Within PBEsol+U, wolframite-type MoNiO4 (+0.8% uniaxial strain along [010]) is found to have a largest spin moment on one atom of 1.728 μB. In the lab, unstrained MoNiO4 (C2/m) shows an ordered moment of 1.45 μB (for Ni, 1.5 K, neutron powder diffraction).
CsTmS2 [R-3m] was studied in r²SCAN, where its largest spin moment on one atom equals 1.841 μB.
CrCaF6 [R-3] was studied in r²SCAN-L, where its largest spin moment on one atom equals 1.843 μB.
Within HSE, HgCrO2 [R-3m] (spins parallel) is found to have a largest spin moment on one atom of 2.544 μB.
Within HSE06+D3, C4H12Br4FeP [F-43m] (+2% biaxial strain in the (001) plane) is found to have a largest spin moment on one atom of 3.951 μB, an energy relative to the unstrained cell of 0.310 meV/atom and a mean in-plane stress, positive in tension of 0.252 GPa.
Within vdW-DF-C09, CrBiO3 [R3c] (remark: not the ground state) is found to have a largest spin moment on one atom of 2.743 μB. Measurements on CrBiO3 (C2/c) find an ordered moment of 2.55 μB (for Cr, by neutron diffraction).
CuP2MoSe6 [C2] was studied in r²SCAN+rVV10, where its largest spin moment on one atom equals 2.329 μB.
CrAsSiO [Pmmn] (spins up-down-up-down) was studied in GGA-PBEsol, where its largest spin moment on one atom equals 3.319 μB and its energy relative to the parallel start equals -130.5 meV per Cr atom.
Cs2NaSmCl6 [Fm-3m] was studied in PBEsol+SOC, where its largest spin moment on one atom equals 4.975 μB and its largest orbital moment on one atom, in size equals 2.442 μB.
Within r²SCAN, double perovskite NiMnSc2O6 is found to have a largest spin moment on one atom of 2.907 μB.
CoPd2K2S4 [Fmmm] (spins alternating (100) planes) was studied in OFR2, where its largest spin moment on one atom equals 0.992 μB.
CoCdMgAs2O8 [P1] (+1.6% biaxial strain in the (001) plane, other dimensions held) was studied in AM05, where its largest spin moment on one atom equals 2.591 μB.